Calculated properties

HSE12+SOC gives WRh$_4$Al$_3$ [P4/mmm] a calculated band-gap energy of 0.00 eV.
hybrid DFT (HSE06) predicts that AgGaSSe [I2$_1$2$_1$2$_1$] has a formation energy of -0.60 eV atom⁻¹.
DFT (r2SCAN) gives CoNi5 [P-62m] a DOS near E$_F$ (about ±0.2 eV) of 1.317 states/eV per atom, a spin polarization near the Fermi level of -77.87 %, a Hill shear modulus of 90.47 GPa, a Hill Young's modulus E$_H$ of 239.3 GPa, an elastic constant C$_{11}$ of 369.4 GPa and an elastic constant C$_{12}$ of 170.8 GPa.
DFT (PBEsol) predicts that YInOSe2 [P4/nmm] has a density of 6.053 g/cm³, an average nearest-neighbor distance of 2.453 Å, a unit-cell edge length a of 3.933 Å, a length of lattice vector c of 13.40 Å and an average of the 4 shortest interatomic distances from the Y site of 2.248 Å.
DFT (PBEsol) gives ZnRh2In [Fm-3m] a DOS near E$_F$ (about ±0.2 eV) of 0.322 states/eV per atom.
r2SCAN-L predicts that Cu$_3$AsSe$_4$ [P$\bar{4}$3m] has a formation energy of -0.16 eV atom⁻¹. As measured, Cu3AsSe4 (I-42m) has a formation enthalpy of -150 kJ/mol (at 298 K, by electromotive force measurements).
DFT (r2SCAN) predicts that Ge$_4$TeSe$_3$ [R3m] (remark: doubtful: it includes the strain energy of another functional's geometry) has a mixing enthalpy with respect to R3m GeTe and R3m GeSe of 16.36 meV/atom.
DFT (PBEsol) predicts that Ru$_5$Ga [Cmmm] has a K$_0$ of 279 GPa.